Simulation summary

compound & symmetry & system & theory & remark & result & experiment \\
\hline
Ti2NbMoS8 & C2/m & +0.5% biaxial strain in the (100) plane & GFN1-xTB (tight binding) & - & volume per atom 17.6 Å3/atom & - \\
tetragonal Zr2Ge2PCl & P4mm, #99 & - & GGA-PBE & - & ΔHf -0.87 eV atom⁻¹ & - \\
cubic GeC7 & P-43m, #215 & - & HSEsol & - & calculated lowest direct bandgap 3.455 eV & - \\
hexagonal SrCuSb & P63/mmc, #194 & +1% uniaxial strain along [0001] & revPBE & - & volume per atom 27.7 Å3/atom & - \\
trigonal NbTi2ReS8 & P3m1, #156 & on the lattice of NbW2ReS8 & PBE+D3(BJ) & - & mean nearest-neighbour (NN) spacing 2.408 angstrom; avg. NN distance at the Ti site (6 neighbors) 2.400 angstrom & - \\
Mn2SbPSe6 & - & sheet & HSE & doubtful & work function φ 5.64 eV & - \\
trigonal LaLuO3 & P3m1, #156 & - & GGA-PBEsol & - & compression modulus 136 GPa & - \\
rhombohedral Bi & R-3m, #166 & at 6 GPa & LDA & doubtful & density of states within about 0.2 eV of the Fermi energy 0.072 states/eV per atom & - \\
trigonal WMoN2 & P3m1, #156 & -2% biaxial strain in the (0001) plane & r²SCAN & - & density of states within about 0.4 eV of the Fermi energy 0.392 states/eV per atom & - \\
monoclinic Ag2CoSnO4 & C2/m, #12 & spins alternating (110) planes & PW91+U & - & net magnetic moment μ 0.00 μB/atom & - \\
trigonal Ge3S2Se & P-3m1, #164 & - & AM05 & - & minimum optical phonon frequency ω_min at the Γ point (imaginary modes negative) -89.76 cm⁻¹ & - \\
WMoTe2S2 & - & free-standing 2D crystal, +4.8% biaxial strain in its plane & optB88-vdW & - & work function φ 4.90 eV & - \\
cubic K3FeF6 & Fm-3m, #225 & - & r²SCAN & doubtful: it includes the strain energy of another functional's geometry & ΔHf -2.90 eV atom⁻¹ & - \\
cubic BaTiO3 & Pm-3m, #221 & +1.2% biaxial strain in the (001) plane & PW91 & doubtful & harmonic average of the effective mass of holes over crystal directions 1.217 m0 & - \\
cubic PtAg3 & Pm-3m, #221 & +2.25% biaxial strain in the (001) plane, other dimensions held & GGA-PBEsol & - & mean nearest-neighbour (NN) spacing 2.866 angstrom; minimum distance from Ag to its nearest neighbors 2.866 angstrom; maximum first-shell bond length around silver 2.898 angstrom & - \\
rhombohedral NaHF2 & R-3m, #166 & - & HSE06@PBE & - & calculated band-gap energy 8.99 eV & - \\
monoclinic W2MoS3Se3 & Cm, #8 & - & GFN1-xTB (tight binding) & - & calculated band-gap energy 1.38 eV & - \\
orthorhombic HfZrCr3N5 & Imm2, #44 & - & GGA-PBE & - & volume per atom 10.3 Å3/atom & - \\
monoclinic NaOH & - & -2% biaxial strain in the (001) plane & GGA-PBEsol & - & energy relative to the unstrained structure 3.372 meV atom⁻¹; average in-plane stress (tensile positive) -2.424 GPa & - \\
w-BAs & - & -2.4% biaxial strain in the (0001) plane & r²SCAN & - & volume per atom 13.1 Å3/atom & unstrained BAs (F-43m): volume 13.63 Å³/atom (diffraction) \\
Zn3O2S & Imm2 & at 12 GPa & HSE06@PBE & - & calculated lowest direct bandgap 1.969 eV & - \\
trigonal Pr2CN2O2 & P-3m1, #164 & -0.75% uniaxial strain along [11-20] & SevenNet-0 (machine-learned potential) & - & energy relative to the unstrained structure 0.289 meV atom⁻¹; uniaxial stress (tension positive) -0.758 GPa & - \\
defect chalcopyrite ZnIn2Se4 & - & +1.5% biaxial strain in the (001) plane & r²SCAN & - & calculated band-gap energy 1.49 eV & unstrained ZnIn2Se4 (thiogallate, I-4): band gap 1.74 eV (300 K, indirect, optical) \\
rhombohedral IrAl5 & R-3c, #167 & -0.8% biaxial strain in the (0001) plane & GGA-PBEsol & - & volume per atom 14.8 Å3/atom & - \\